Compound; Symmetry; System; Method; Remark; net magnetization [μB/atom]; experiment
F8Tl5V; R-3m; -; r²SCAN; -; 0.1; -
Fe2Na6O5; P42/mnm; -; PBE+U; -; 0.0; -
GdNi; Cmcm; -1.2% uniaxial strain along [001]; GGA-PBE; -; 3.6; unstrained GdNi (orthorhombic CrB type, Cmcm): saturation moment per atom 3.6 μB (earlier magnetization measurement)
CoNi2Pd; C2/m; uniaxial strain ε = +2% along [100]; GGA-PBE; -; 0.9; -
CoFe14Ni; Cmmm; biaxially strained by -1.5% in the (001) plane, cell otherwise fixed; GGA-PBE; -; 2.2; -
S4SnV; -; isolated sheet; BLYP; -; 0.1; -
CdMnS2; C2/m; (001)-plane biaxial strain: +3%; LDA; -; 0.0; -
Sr2SnMnO6; P4/mmm; -; GGA-PBEsol; not the ground state; 0.3; -
CsCl-type MnRh; -; -; GGA-PBE; -; 2.0; -
BaKO3V; Cmce; -; r²SCAN; -; 0.0; -
perovskite F3RbV; -; -; RPBE; -; 0.0; -
CCrNTi; Pmmm; shear strain of +1.5% between the [010] and [001] directions; r²SCAN; -; 0.0; -
CrBr2 (chromium(II) bromide); P-1; -; PBE+D3(BJ); -; 0.0; -
L12 FeNi3; Pm-3m; (001)-plane biaxial strain: +2%; LDA; -; 1.2; unstrained FeNi3 (Cu3Au type, Pm-3m): saturation moment per atom 1.2 μB (ordered, approximate)
lithium niobate-type FeO3Ti; -; (0001)-plane biaxial strain: +1%; GGA-PBEsol; -; 0.0; -
Co2Ga3Ir; P4/mmm; -; GGA-PBE; -; 0.1; -
Mn2PCl; Cm; +2.4% biaxial strain in the (001) plane; r²SCAN; -; 0.0; -
mu-phase Fe6Ta7; -; -; GGA-PBEsol; -; 0.5; -
TaTe4V; P2/m; in the VPtTe4 lattice; GGA-PBEsol; -; 0.3; -
MnS; P63/mmc; on the lattice of MnSe; SCAN; doubtful: it relaxed to a cell whose proportions differ from the given one's by over 8%; 2.5; -
MnNbBr6; P-31m; -; rev-vdW-DF2; -; 0.5; -
Ge6HfMn6; P6/mmm; -; GGA-PBE; -; 0.9; -
Cd3Co2Mg2; P63/mmc; -; GGA-PBE; -; 0.3; -
LaNaO4V; I4mm; spins antiparallel between neighbouring (110) planes; GGA-PBE; -; 0.0; -